Calculated properties

r2SCAN gives LiMg2N4ScSr2 (P2_1) a mean atomic volume of 14.5 Å3/atom.
HSE06 predicts that CuKLiO4P (C2) has a mean atomic volume of 12.1 Å3/atom.
r2SCAN gives Y2CoOs3Si4 (P42/nnm) a mean atomic volume of 16.2 Å3/atom.
HSE06 predicts that Al3B8CeIn4O24 (R-3) has a mean atomic volume of 9.8 Å3/atom.
HSE06 gives CdFe15TiGe7O32 (Cm) a mean atomic volume of 10.9 Å3/atom.
In experiments on NiSe2 (Pa-3), the volume is 17.67 Å³/atom (diffraction). r2SCAN gives marcasite-type NiSe2 a mean atomic volume of 18.7 Å3/atom.
r2SCAN gives Ge2Nb (Cccm) a mean atomic volume of 16.2 Å3/atom.
PBEsol gives B8Hf5Li2 (P-3m1) a mean atomic volume of 12.2 Å3/atom.
In experiments on AuCa3N (Pm-3m), the volume is 22.42 Å³/atom (diffraction). PBEsol predicts that AuCa3N (Pm-3m) has a mean atomic volume of 21.7 Å3/atom.
When K2O3Sn2 (R-3m) is measured, the volume is 21.28 Å³/atom (diffraction). r2SCAN+rVV10 gives cubic K2O3Sn2 a mean atomic volume of 20.2 Å3/atom.
r2SCAN+rVV10 gives Mg5P10Si2Sn3 (I-4) a mean atomic volume of 23.1 Å3/atom.
r2SCAN gives InNiO3 (R3) a mean atomic volume of 10.5 Å3/atom.
HSE06+D3 gives W7S30 (P1) a mean atomic volume of 21.7 Å3/atom.
vdW-DF-cx gives BiSbS4 (Cmc21) a mean atomic volume of 23.4 Å3/atom.
Experimentally, FeAl (Pm-3m) has a volume of 12.32 Å³/atom (diffraction). r2SCAN gives FeAl (P21/m) a mean atomic volume of 12.7 Å3/atom.
r2SCAN+rVV10 gives Ba3KSbTe2 (Cc) a mean atomic volume of 40.4 Å3/atom.